Simulation summary

At the SOGGA level, CaRhNiSi₂ (I4̄m2, tetragonal) shows a volume per atom of 15 Å³ per atom. At the rVV10 level, aluminium monosulfide (AlS) (P6₃/mmc, hexagonal) (at 1.5 gigapascals) shows a volume per atom of 21 Å³ per atom. According to PBEsol0, LiFeF₆ (R3̄, rhombohedral) has a magnetic moment per atom of 0.4 μ_B/atom. At the DFT-PBEsol level, K2NaYI6 (R3) shows a stiffness matrix element C13 of 9.94 GPa, a stiffness matrix element C33 of 14.08 GPa, a stiffness matrix element C44 of 5.57 GPa, a ν_VRH of 0.349, a longitudinal acoustic velocity (polycrystalline average) of 2.239 km s⁻¹ and a transverse elastic wave velocity in the polycrystal of 1.078 km s⁻¹. At the SevenNet-l3i5 (machine-learned potential) level, LaNiGa (C2/m) shows a Voigt–Reuss–Hill shear modulus of 13.83 GPa, an E_Hill of 38.78 GPa, a ν_VRH of 0.403, a longitudinal acoustic velocity (polycrystalline average) of 3.421 km s⁻¹, a transverse elastic wave velocity in the polycrystal of 1.382 km s⁻¹ and a Debye temperature ΘD from the average sound velocity of 170.4 K. At the vdW-DF-cx level, Nb5Al (Cmmm) shows a volume per atom of 17 Å³ per atom. According to PBEsol0, Ag₂MgGeTe₄ (I4̄, tetragonal) has a calculated Eg of 1.8 eV. At the N12 level, Pb₃Sn₃S₄Se₂ (P3m1, trigonal) (uniaxial strain ∥ [0001]: -1%) (remark: doubtful: the differences between the cells may be largely numerical noise or rounding; without LO-TO splitting) shows an ω_max(Γ) of 228 cm^-1. At the DFT-HSE06 level, Sr₂Sc₃InO₈ (Cm, monoclinic) (+2.25% equibiaxial strain in (100), other strain components zero) shows a lowest zone-center optical phonon frequency (negative if imaginary) of 67.30 cm^-1. According to MACE-MPA-0 (machine-learned potential), ditantalum silicide (Ta₂Si) (I4/mcm, tetragonal) (uniaxial strain ∥ [100]: +2.4%) has a lowest zone-center optical phonon frequency (negative if imaginary) of 82.97 cm^-1. According to SevenNet-0+D3(BJ) (machine-learned potential), SnAs₂O₆F₂ (P3̄m1, trigonal) has a lowest zone-center optical phonon frequency (negative if imaginary) of -124.0 cm^-1. According to DFT-HSE06, cubic trisilicon tetranitride (uniaxial strain ∥ [111]: +1.5%) has a calculated minimum direct energy gap of 4.666 eV. When unstrained Si3N4 (Fd-3m) is measured, the band gap is 4.85 eV (powder, soft X-ray emission and absorption). At the SevenNet-0+D3(BJ) (machine-learned potential) level, ordered Sb₂S₀.₅Se₀.₅Te₂ (Cm, monoclinic) shows an enthalpy of formation of -0.2 eV/atom. According to PET-MAD-S 1.6 (machine-learned potential), LiAgGa₂S₄ (I4̄2m, tetragonal) has a stiffness matrix element C44 of 25.16 GPa, a ν_VRH of 0.323, a longitudinal acoustic velocity (polycrystalline average) of 4.726 km s⁻¹, a transverse elastic wave velocity in the polycrystal of 2.418 km s⁻¹ and a Debye temperature ΘD from the average sound velocity of 294.0 K. According to AM05, Mg3Pt2Au (P4/mmm) has a bulk modulus B0 of 118 GPa. According to DFT-PBEsol, BaCdSe₂ (P6₃/mmc, hexagonal) (remark: without LO-TO splitting) has an ω_max(Γ) of 177 cm^-1. At the DFT-PBEsol level, NiPt (R3̄m, rhombohedral) (+2.25% equibiaxial strain in (101̄0), other strain components zero) shows a lowest zone-center optical phonon frequency (negative if imaginary) of 119.2 cm^-1. According to r2SCAN+D3(BJ), Pt₃ZrS₅Te₃ (P3m1, trigonal) has a volume per atom of 22 Å³ per atom. At the PET-OMAD-S (machine-learned potential) level, In2TaNbO8 (P2) (+0.75% biaxial strain in the (010) plane) shows an energy relative to the unstrained structure of 1.130 meV atom⁻¹ and a half-trace of the in-plane stress tensor (compression negative) of 2.000 GPa. According to PBEsol+D3(BJ), ordered Ca₀.₅Ba₀.₅Se (R3̄m, rhombohedral) has a calculated Eg of 1.6 eV. At the DFT-r2SCAN level, MgCdCu (P4/nmm) (on the lattice of MgAgCu) shows a near-Fermi-level density of states (DOS, window half-width ≈ 0.2 eV) of 0.215 states/eV per atom, an isotropically averaged Drude plasma energy of 7.870 eV, an in-plane Drude plasma frequency of 7.939 eV, an intraband plasma energy for polarisation parallel to the c axis of 7.731 eV, a mean ρ0 × λ over crystal directions of 10.39 10⁻¹⁶ Ω m² and a bulk resistivity × MFP, basal plane of 10.07 10⁻¹⁶ Ω m². According to DFT-r2SCAN, normal spinel magnesium gallium oxide has a volume per atom of 10 Å³ per atom. According to DFT-HSE06, FrLi₃S₂ (P3̄m1, trigonal) ((101̄0) plane strained biaxially by +1%) has a calculated minimum direct energy gap of 3.679 eV. At the DFT-HSE06 level, YZrIr₂Al (I4̄m2, tetragonal) (uniaxial strain ∥ [001]: +1.2%) shows a volume per atom of 20 Å³ per atom.